DFT results

| crystal | space group | case | method | remark | result | observed |
|---|---|---|---|---|---|---|
| C2H4P4 | Cc | at 3 GPa | DFT-LDA | - | computed smallest valence-to-conduction band gap at the same k-point 1.490 eV | - |
| W7O6F30 | R-3 | on the lattice of Te7O6F30 | DD-r2SCANH | - | computed smallest valence-to-conduction band gap at the same k-point 6.370 eV | - |
| Hg2Cd4S3Se3 | P3m1 | - | SCAN0 | - | computed smallest valence-to-conduction band gap at the same k-point 1.731 eV | - |
| Sc2S3 | Fddd | +1.6% uniaxial strain along [001] | LC-ωPBE | - | computed smallest valence-to-conduction band gap at the same k-point 6.751 eV | unstrained Sc2S3 (Fddd): band gap = 2.8 eV |
| ZrSiO4 | Cmmm | - | WC | - | computed smallest valence-to-conduction band gap at the same k-point 1.217 eV | - |
| ZnLuAlSe4 | I-4 | - | r²SCAN | - | computed smallest valence-to-conduction band gap at the same k-point 3.199 eV | - |
| Ca2TiSnO6 | Fm-3m | - | HSEsol | - | computed smallest valence-to-conduction band gap at the same k-point 4.859 eV | - |
| chalcopyrite ZnSiAs2 | - | +2.4% uniaxial strain along [001] | B3LYP | - | computed smallest valence-to-conduction band gap at the same k-point 2.237 eV | unstrained ZnSiAs2 (chalcopyrite, I-42d): smallest direct gap = 2.13 eV (298 K) |
| TlGaSSe | P63mc | - | SCAN0 | - | computed smallest valence-to-conduction band gap at the same k-point 1.762 eV | - |
| CdIn2SiO6 | R3 | +4.5% uniaxial strain along [0001], other dimensions held | GGA-PBEsol | - | computed smallest valence-to-conduction band gap at the same k-point 1.053 eV | - |
| Cs2UO4 | Cmmm | +2% uniaxial strain along [100] | PBEsol+U | - | computed smallest valence-to-conduction band gap at the same k-point 3.039 eV | - |
| C10H4Br2N4S4 | P21/c | - | HISS | - | computed smallest valence-to-conduction band gap at the same k-point 2.047 eV; hole effective mass (harmonic mean over directions) 1.187 m_e | - |
| Pb4GeSTe4 | I4mm | - | HISS | - | computed smallest valence-to-conduction band gap at the same k-point 1.099 eV | - |
| CI5NS2 | P-1 | - | r2SCAN+D3(BJ) | - | computed smallest valence-to-conduction band gap at the same k-point 1.542 eV | - |
| Ag2CdGeS4 | Pmn21 | - | HSE | - | computed smallest valence-to-conduction band gap at the same k-point 1.805 eV; median of the optical transition energies 6.707 eV | Ag2CdGeS4 (orthorhombic, Pna2_1, Pna21): band gap = 2.32 eV |
| CaGeAs2O8 | C2/m | - | LC-ωPBE | - | computed smallest valence-to-conduction band gap at the same k-point 10.48 eV | - |
| Nb2Sn3Se10 | C2/m | - | rev-vdW-DF2 | doubtful: the gap is so narrow that the bands may be crossed or inverted | computed smallest valence-to-conduction band gap at the same k-point 0.206 eV | - |
| BaSbO3 | C2/m | +1.5% uniaxial strain along [001] | PBEsol+D3 | - | computed smallest valence-to-conduction band gap at the same k-point 1.748 eV | unstrained BaSbO3 (breathing-distorted cubic perovskite, Fm-3m): smallest direct gap = 2.54 eV (powder, 300 K, diffuse reflectance spectroscopy) |
| Al2GeTe | I-42d | at 4 GPa | GW (G₀W₀@PBEsol) | - | computed smallest valence-to-conduction band gap at the same k-point 1.489 eV | - |
| CsRhS2 | R3m | - | rVV10 | - | computed smallest valence-to-conduction band gap at the same k-point 1.189 eV | - |
| Rb4In4As3P | P1 | - | HSE | - | computed smallest valence-to-conduction band gap at the same k-point 1.187 eV; hole effective mass (harmonic mean over directions) 0.815 m_e | - |
| CdSnGeO5 | C2/c | - | RS-DDH | - | computed smallest valence-to-conduction band gap at the same k-point 4.037 eV | - |
| In3GaAl2As5P | Cm | - | HSE | - | computed smallest valence-to-conduction band gap at the same k-point 1.382 eV; median of the optical transition energies 4.655 eV | - |
| Ca3YNP2 | Immm | - | HSEsol | - | computed smallest valence-to-conduction band gap at the same k-point 1.586 eV | - |
| Zn2GeTe4 | I-42m | - | r²SCAN | - | computed smallest valence-to-conduction band gap at the same k-point 1.246 eV | - |
| MgSbF5 | Immm | - | HSE | - | computed smallest valence-to-conduction band gap at the same k-point 4.524 eV | - |
| C28H26Pb2 | P-1 | - | TASK | - | computed smallest valence-to-conduction band gap at the same k-point 1.133 eV | - |
| BaCaMg4Sb4 | Cmmm | - | BEEF-vdW | - | computed smallest valence-to-conduction band gap at the same k-point 0.481 eV | - |
| HfSnPtSe6 | P3m1 | - | HSE12s | - | computed smallest valence-to-conduction band gap at the same k-point 1.631 eV | - |
| C6H10N4O | P-1 | at 1 GPa | vdW-DF3-opt2 | - | computed smallest valence-to-conduction band gap at the same k-point 3.862 eV | - |
| Hg4SnTe4Se | Cm | - | HSE | - | computed smallest valence-to-conduction band gap at the same k-point 0.960 eV | - |
| Ga4Se3S | P63mc | at 4.5 GPa | r2SCAN+D3(BJ) | - | computed smallest valence-to-conduction band gap at the same k-point 1.644 eV | - |